Simulation summary

- B2AlAs3 (space group Imm2): DFT-PBEsol V/N 16.4 Å^3/atom
- Pd3Co3Zr2 (space group P63/mmc, No. 194): DFT-PBE V/N 14.9 Å^3/atom
- CdLiF3 (space group Pm-3m, No. 221): PET-MAD-S 1.6 (machine-learned potential) V/N 9.9 Å^3/atom
- ordered In0.25Al0.75Sb (space group Pmm2, No. 25): DFT-PBE V/N 31.7 Å^3/atom
- TbInAs (space group P-6m2): DFT-PBEsol V/N 23.9 Å^3/atom
- WSe3 (space group P4/nmm): PET-OMAD-S (machine-learned potential) V/N 32.4 Å^3/atom
- OsSb2 (space group Pnnm): DFT-PBEsol V/N 21.3 Å^3/atom [measured: volume = 20.95 Å³/atom (diffraction)]
- NiSi2 (space group Fm-3m), -2.4% biaxial strain in the (110) plane: DFT-PBE V/N 13.1 Å^3/atom [measured: unstrained NiSi2 (Fm-3m): volume = 13.17 Å³/atom (diffraction)]
- GaInScN3 (space group Cm, No. 8), under biaxial strain of +0.8% in the (100) plane: DFT-PBEsol V/N 13.7 Å^3/atom
- NiCoFe2 (space group P4/mmm, No. 123): PET-OMat-S (machine-learned potential) V/N 11.4 Å^3/atom
- Zn2AuPdGe2 (space group R3m, No. 160): PET-OMat-S (machine-learned potential) V/N 18.7 Å^3/atom
- PbGe (space group F-43m, No. 216): AM05 V/N 31.7 Å^3/atom
- monoclinic HfO2: CHGNet 0.3.0 (machine-learned potential) V/N 11.7 Å^3/atom [measured: volume = 11.53 Å³/atom (diffraction)]
- Ca2AsCl (space group P3m1), +3% biaxial strain in the (0001) plane: DFT-PBEsol V/N 30.2 Å^3/atom
- NbCu (space group R-3m): DFT-PBE V/N 15.6 Å^3/atom
- MoNbCN (space group C2, No. 5): DFT-PBEsol V/N 10.4 Å^3/atom